Calculated properties

Ba2SiS4 in Ama2, no. 40 / PBEsol / volume 27 Å³/atom
NaMgSb (sodium magnesium antimonide) in P4/nmm, no. 129 / LAK / volume 28 Å³/atom [observed: volume 27.57 Å³/atom (diffraction)]
COS in R3m / LDA / volume 18 Å³/atom
SrZnO2 (strontium zinc oxide) in Pnma, no. 62, at 4 GPa / rigid-ion Morse (force field) / volume 13 Å³/atom [observed: SrZnO2 (Pnma) at ambient pressure: volume 13.90 Å³/atom (diffraction)]
orthorhombic tridymite (SiO2) in C222_1, no. 20, -1% equibiaxial strain in (001) / PBEsol / volume 15 Å³/atom [observed: unstrained SiO2 (C2221): volume 15.08 Å³/atom (diffraction)]
ZrSn2S3Se3 in P3m1, no. 156, ε_[11-20] = +0.75%, uniaxial / SCAN+rVV10 / volume 25 Å³/atom
Fe-Co-Ni compound Fe3CoNi2 in Pmmm, no. 47 / MEAM (force field) / volume 12 Å³/atom
Ca-Cd-Zn compound CaCd4Zn2 in I4/mmm, no. 139 / r2SCAN+SOC / volume 21 Å³/atom
Au-Ag compound AuAg3 in I4/mmm, no. 139 / EAM (force field) / volume 17 Å³/atom
ordered Cd0.8Zn0.2S0.2Te0.8 in R3m, no. 160, -0.5% equibiaxial strain in (11-20) / r2SCAN0 / volume 31 Å³/atom
Mg-Pd compound Mg5Pd in P-62m, no. 189 / HSE03 / volume 20 Å³/atom
Ca3MgO4 in Cmmm, +0.8% uniaxial strain along [001] / PBEsol / volume 13 Å³/atom
LaAg2InO4 (lanthanum silver indium oxide) in P-3m1, no. 164 / LDA / volume 17 Å³/atom
CaAs2O6 in C2/m, no. 12 / optPBE-vdW / volume 15 Å³/atom
ordered Co2AsPSe0.5S1.5 in P1, no. 1 / r2SCAN / volume 14 Å³/atom
Sr-Li-Zn-Ga compound SrLiZn2Ga in Imm2, no. 44 / PET-MAD-S 1.6 (machine-learned potential) / volume 21 Å³/atom